First-principles data

Within PBEsol, the (001) surface plane of LiGe [I4₁/amd] (thickness t = 17.1 Å) is found to have an E_surf of 0.51 J m-2.
A sheet of SnSSe [P63mc] (1 layer) was studied in rev-vdW-DF2, where its cleaving energy equals 0.29 J m-2.
Within PBEsol, TaTi [Pm3̄m] (remark: doubtful: it includes the strain energy of another functional's geometry) is found to have a ΔE_mix vs. Im3̄m Ta and Im3̄m Ti of 52.49 meV/atom.
Within PBEsol, W₆Mo [C2/m] is found to have a minimum nearest-neighbour distance of 2.723 Å.
Within PBEsol, a neutral Ti vacancy (8-fold site) in Ti3NiSi4 [Pm] (32-atom cell) (remark: doubtful: the average over energy may be far from the value at the Fermi level itself, and can even change the other way) is found to have a density of states within about 0.4 eV of the Fermi energy of 0.569 states/eV per atom.
Within TPSS, tungsten sulfoselenide [C2/m] (remark: doubtful: it includes the strain energy of another functional's geometry) is found to have an enthalpy of formation of -0.66 eV atom⁻¹.
The (010) surface of NbWMoC3 [Amm2] (7.4 Å film) was studied in PBEsol (remark: doubtful: it includes the strain energy of another functional's geometry), where its E_surf equals 3.41 J m-2.
The Cᵢ[0] defect in TiNbAlC [P3̄m1] (32-site supercell, all Δμ = 0 relative to the elemental phases) was studied in PET-OMat-S (machine-learned potential), where its E_form equals 1.27 eV.
The Ag_{Hg} defect in ordered Cd₀.₇₅Hg₀.₂₅S [Amm2] (site fraction 1/4) was studied in r2SCAN, where its cell length a equals 4.135 Å, its unit-cell parameter b equals 8.317 Å, its c lattice constant equals 11.82 Å, its average nearest-neighbor distance at the 4-coordinate dopant site equals 2.513 Å and its ΔV/V (per-atom volumes) equals -0.836 %.
The (100) surface of Ca2Au2Pb [P4/mbm] (7.9 Å film) was studied in PET-OMat-S (machine-learned potential), where its E_surf equals 0.69 J m-2.
Mg₂BiSbN₄ [I4̄m2] was studied in PBEsol, where its enthalpy of formation equals -0.01 eV atom⁻¹.
Mg₂CdZnO₄ [Pmm2] was studied in r²SCANh, where its computed largest spacing between adjacent energy levels near the Fermi level equals 2.774 eV and its computed energy gap between occupied and unoccupied states equals 2.774 eV.
The (11-20) surface of Al2O3 [R3m] (6.0 Å film) was studied in r2SCAN, where its E_surf equals 1.31 J m-2. Experiment gives Al2O3 (phase not stated) a mean surface energy of 0.905 J/m² (polycrystal).
Within PBEsol, Zn₃SeTe₂ [Imm2] is found to have a cell length a of 4.196 Å, a unit-cell parameter b of 12.58 Å, a c lattice constant of 5.912 Å, a crystal density of 5.645 g cm⁻³, an average distance from each atom to its closest neighbor of 2.508 Å and a minimum nearest-neighbour distance of 2.445 Å.
Within MACE-MPA-0+D3(BJ) (machine-learned potential), In₅P₂As₂Sb [Imm2] is found to have a Hill shear modulus of 21.18 GPa, a Hill-averaged Young's modulus of 56.68 GPa, a VRH Poisson's ratio of 0.338, an estimated Vickers hardness (empirical correlation) of 3.198 GPa, a polycrystalline longitudinal sound velocity of 4.052 km/s and a polycrystalline transverse sound velocity of 2.003 km/s.
Within PBE, CaPdPb [P6̄2m] is found to have a density of states within about 0.4 eV of the Fermi energy of 0.474 states/eV per atom.
The (010) surface plane of In₂AlPSb₂ [Imm2] (thickness t = 6.6 Å) was studied in PBEsol, where its E_surf equals 0.60 J m-2.
The F_{O} defect (next to 3 Mg and 1 Ti) in magnesium orthotitanate [P4₁22] (site fraction 1/16) was studied in PBE+U, where its computed largest spacing between adjacent energy levels near the Fermi level equals 2.955 eV and its computed energy gap between occupied and unoccupied states equals 0.996 eV.
Within PBE, the P_{Se} defect in PdTeSe [P3m1] (site fraction 1/9) is found to have a substitution energy of 0.61 eV.
Within PBEsol, the (100) surface plane of RuCoGeSi [P2₁] (thickness t = 4.6 Å) is found to have a computed band gap of 0.00 eV.
Within revPBE, TaMo [Cmmm] is found to have a density of states within about 0.4 eV of the Fermi energy of 0.703 states/eV per atom.
A slab cut parallel to the (100) plane of TiNbO₄ (approximately 10 Å in thickness, {110}-oriented in the parent tetragonal frame, sulfur in place of the outermost oxygen) was studied in PBEsol+U, where its net spin moment equals 0.08 μB/atom.
Within PBE, the Be_{Cr}[0] defect in Be₂Cr [P6₃/mmc] (simulation box of 36 atoms) (remark: doubtful) is found to have a density of states within about 0.4 eV of the Fermi energy of 0.408 states/eV per atom.
gallium(II) sulfide [R3̄m] was studied in HSE06@PBE, where its computed band gap equals 2.30 eV. In the lab, GaS (3-layer polytype, R-3m) shows a band gap of 2.55 eV (film, room-temperature photoluminescence).
Within r2SCAN, FeGa [Pm-3m] is found to have a mean atomic volume of 12.7 Å³ per atom. Experiment gives FeGa (R-3m) a volume of 13.33 Å³/atom (diffraction).
The Ta_{Nb}[0] defect (site 2 of 2) in ordered Ta₀.₂₅Nb₀.₇₅N [P6̄m2] (simulation box of 32 atoms) was studied in PBEsol, where its density of states within about 0.4 eV of the Fermi energy equals 0.197 states/eV per atom.
Within PBE, the Y_{Ca} defect (4-fold site) in orthorhombic dicalcium stannide (site fraction 1/16) is found to have a substitution energy of 0.27 eV.
NaCu₇O₄ [C2/m] was studied in HSE03, where its computed largest spacing between adjacent energy levels near the Fermi level equals 2.095 eV and its computed energy gap between occupied and unoccupied states equals 2.095 eV.
The (112̄0) surface plane of lithium aluminum disulfide [P3m1] (thickness t = 5.6 Å) was studied in HSE03, where its computed band gap equals 3.74 eV.
Mg₅Au [R32] was studied in PBE, where its mean atomic volume equals 20.4 Å³ per atom.
Within vdW-DF2, a slab cut parallel to the (100) plane of magnesium metasilicate (approximately 10 Å thick, indexed in the unit cell of the ordered structure) is found to have an ionisation energy of 6.78 eV.
Within PBEsol, the C_{N} defect (site 2 of 8) in ordered Ga₀.₁₂₅Al₀.₈₇₅N [Pm] (C doping level: 12.5%) is found to have a cell length a of 7.511 Å, a unit-cell parameter b of 3.095 Å, a c lattice constant of 7.463 Å, an average nearest-neighbor distance at the 4-coordinate dopant site of 1.991 Å and a ΔV/V (per-atom volumes) of 2.209 %.